First-principles data

Al2SrAs2(11-20) slab in P6_3/mmc, No. 194, 8.0 Å film
functional: HSE06
calculated E_g: 0.8 eV

Sc2ZrN2 in R-3m, Hf substituting for Sc, 1 in 14
functional: PBEsol
substitution energy E_sub: 0.4 eV

Al3Ga2PtSc3 in P-62m, No. 189
functional: MACE-MPA-0 (machine-learned potential)
G_VRH: 59.06 GPa
modulus of elasticity (Hill average): 146.6 GPa
c11: 158.5 GPa
c12: 45.85 GPa
c13: 72.47 GPa
c33: 153.6 GPa

L12 Rh3V
functional: r2SCAN
density of electronic states g(E) within roughly 0.4 eV on either side of the Fermi level: 0.684 states/eV per atom

CdCs3H5 in I4/mcm, No. 140, neutral vacant Cd site, 36-atom cell
functional: N12-SX
calculated largest energy gap near the Fermi level: 3.585 eV
calculated HOMO-LUMO gap: 3.585 eV

A15 PdV3 in Pm-3n, No. 223, Mn incorporated on the Pd sublattice, 1 in 8
functional: r2SCAN
substitution energy E_sub: -0.1 eV

InZnCsP2(010) slab in C2/m, No. 12, 8.3 Å film
functional: HSE06
ionisation energy: 4.0 eV

RbScGeBr6 in P312, (11-20) surface, 14.0 Å film
functional: PBEsol
surface energy per unit area: 0.1 J/m²

Cr2RhN in P-6m2, neutral N-on-Cr antisite, 36-atom cell, from the pure elements
functional: HSE06
remark: doubtful: it includes the strain energy of another functional's geometry
energy of formation: 2.3 eV

AlAu in Pnma, No. 62, Tl incorporated on the Al sublattice, 12.5% Tl
functional: r2SCAN+SOC
density of electronic states g(E) within roughly 0.4 eV on either side of the Fermi level: 0.227 states/eV per atom

Al4ZnNi(110) slab in I4_1/amd, No. 141, 10.2 Å film
functional: HSE06
remark: doubtful: it includes the strain energy of another functional's geometry
surface energy per unit area: 1.4 J/m²

Cd2AgCe in Fm-3m, No. 225, neutral antisite Ag on the Cd sublattice, 32-atom cell
functional: PBEsol
remark: doubtful
total magnetization of the cell: 5.742 μ_B

silver indium selenide(11-20) slab in R-3m, No. 166, 5.9 Å film
functional: HSE06
E_vac − E_F: 4.9 eV

Ge3Si3N8 in R3, No. 146, Bi incorporated on the Ge sublattice, 1 in 6
functional: N12
remark: doubtful: it includes the strain energy of another functional's geometry
substitution energy E_sub: 4.8 eV

Ni2RhSc4(0001) slab in R-3m, No. 166, 7.2 Å film
functional: LDA
remark: doubtful: it includes the strain energy of another functional's geometry
surface energy per unit area: 1.3 J/m²

NbLi2F6(10-10) slab in P-31m, No. 162, 17.1 Å film
functional: PBEsol
surface energy per unit area: 0.3 J/m²

In8Sr(100) slab in I4/mmm, No. 139, 4.9 Å film
functional: r2SCAN
remark: doubtful
density of electronic states g(E) within roughly 0.2 eV on either side of the Fermi level: 0.815 states/eV per atom

In6TeS2Se3 in Cm, sheet, 2 layers
functional: LDA
remark: doubtful
ionisation energy: 5.5 eV

PrCa4B3O10 in Cm, No. 8, neutral vacant B site (site 1 of 2), 36-atom cell
functional: PBEsol
average outward displacement of the defect's nearest neighbors: -0.056 angstrom
maximum change in position of a host atom: 0.647 angstrom

Bi2MnTi4 in I4/mcm, No. 140
functional: PBEsol
calculated E_g: 0.0 eV
measured: band gap 0 eV (a metal, no gap)

MAX-phase InZr2N, Se incorporated on the N sublattice, 1 in 8
functional: HSE06
remark: doubtful: it includes the strain energy of another functional's geometry
substitution energy E_sub: 3.1 eV

CuAu3Mg4 in R-3m, No. 166, neutral vacant Cu site, 32-atom cell
functional: r2SCAN
average outward displacement of the defect's nearest neighbors: -0.020 angstrom
maximum change in position of a host atom: 0.045 angstrom

laurionite-type HPbOI(010) slab, 10.4 Å film
functional: rMS-RPBEl
remark: doubtful: it includes the strain energy of another functional's geometry
surface energy per unit area: 0.1 J/m²

D019 WIr3 in P63/mmc, Co substituting for Ir, 1 in 18
functional: r2SCAN+rVV10
density of electronic states g(E) within roughly 0.4 eV on either side of the Fermi level: 0.563 states/eV per atom

Y2O2BrI in P4mm, No. 99, isolated sheet, 2 layers
functional: MACE-MPA-0+D3(BJ) (machine-learned potential)
cleaving energy: 0.3 J/m²

CrV5 in Cmmm, No. 65, neutral vacant vanadium site (site 1 of 3), 24-atom cell
functional: r2SCAN
density of electronic states g(E) within roughly 0.4 eV on either side of the Fermi level: 1.369 states/eV per atom

Al6Zn2Sr in P4/mmm, No. 123, Ca incorporated on the Sr sublattice, 1 in 4
functional: optB88-vdW
remark: doubtful: it includes the strain energy of another functional's geometry
substitution energy E_sub: 0.0 eV

BaLi2SiSTe2Se in Cm, No. 8
functional: PBEsol
average nearest-neighbor distance for selenium atoms: 2.278 angstrom
average nearest-neighbor distance for tellurium atoms: 2.512 angstrom

Sc5CN4(100) slab in I4/m, No. 87, 10.7 Å film
functional: PBEsol
surface energy per unit area: 1.9 J/m²

potassium tetrafluoroargentate(III) in I4/mcm, No. 140, neutral vacant Ag site, 24-atom cell, from the pure elements
functional: TM
remark: doubtful: it includes the strain energy of another functional's geometry
energy of formation: 6.0 eV

Zn5Hg3S6Se2 in P3m1, No. 156, neutral vacant Hg site (site 1 of 3), 48-atom cell
functional: r2SCAN+rVV10
total magnetization of the cell: 0.001 μ_B
highest spin moment of any atom: 0.000 μ_B

Pd3Sr2(110) slab in Cmce, No. 64, 9.7 Å film
functional: r2SCAN+D3(BJ)-ATM
density of electronic states g(E) within roughly 0.2 eV on either side of the Fermi level: 0.362 states/eV per atom